{"compound": "KBe4As3", "space_group": "P4/mmm", "method": "PET-OMat-S (machine-learned potential)", "lowest optical-branch frequency at the BZ center (negative for an imaginary mode) [cm⁻¹]": 78.51}
{"compound": "PPd₃Pt", "space_group": "C2/m", "method": "mBEEF", "heat of formation [eV/atom]": -0.4}
{"compound": "Sr2HfFeO6", "space_group": "Fm-3m", "method": "PBEsol", "mean density of states in a window of roughly ±0.2 eV centred on E_F [states/eV per atom]": 0.364, "spin polarization P close to the Fermi level [%]": -100, "VRH shear modulus G [GPa]": 108.1, "Young's modulus (Voigt–Reuss–Hill average) [GPa]": 272.0, "stiffness matrix element C11 [GPa]": 369.5, "stiffness matrix element C12 [GPa]": 96.51}
{"compound": "C₆H₃I₂NTe₃", "space_group": "P1̄", "method": "r2SCAN", "remark": "doubtful: it includes the strain energy of another functional's geometry", "heat of formation [eV/atom]": 0.3}
{"compound": "Cs4CdZnGe2", "space_group": "C2/m", "system": "+3% biaxial strain in the (001) plane", "method": "r2SCANh", "theoretical VBM–CBM gap [eV]": 0.9}
{"compound": "chalcopyrite zinc tin antimonide", "system": "+1.5% uniaxial strain parallel to [100]", "method": "PET-OMat-S (machine-learned potential)", "volume per atom [A^3/atom]": 33}
{"compound": "GeO₁₄Sc₄Si₃", "space_group": "R3̄m", "method": "B1WC", "strong-absorption onset (α = 10 μm⁻¹) [eV]": 6.215, "reflectivity R(λ = 589 nm) [%]": 10.75, "index of refraction at 589 nm": 1.975, "optical extinction coefficient at a wavelength of 589 nm": 0.000, "index of refraction at 193 nm": 2.650, "optical extinction coefficient at a wavelength of 193 nm": 0.228}
{"compound": "CB4Cl6O", "space_group": "R3m", "system": "at 0.5 GPa", "method": "PET-OMat-S+D3(BJ) (machine-learned potential)", "volume per atom [A^3/atom]": 21, "experiment": "CB4Cl6O (R3m) at ambient pressure: volume 22.69 Å³/atom (292 K, diffraction)"}
{"compound": "La₃Pb₃Ru₂", "space_group": "C2/m", "method": "PBEsol", "remark": "without LO-TO splitting", "ω_max(Γ) [cm⁻¹]": 197}
{"compound": "AgCo₄", "space_group": "I4/m", "system": "cell parameters taken from IrCo₄", "method": "PBEsol+DMFT", "largest persistent d-electron local moment in the paramagnet [μB]": 0.849, "largest instantaneous d-shell moment m_inst [μB]": 1.613, "QP mass enhancement": 2.415}
{"compound": "C2CdN2Se2", "space_group": "C2/m", "system": "at 0.5 GPa", "method": "LDA", "theoretical VBM–CBM gap [eV]": 1.1}
{"compound": "AlGaSe₂Te₂Zn", "space_group": "C2", "method": "LDA", "harmonic average of the effective mass of holes over crystal directions [m₀]": 0.232}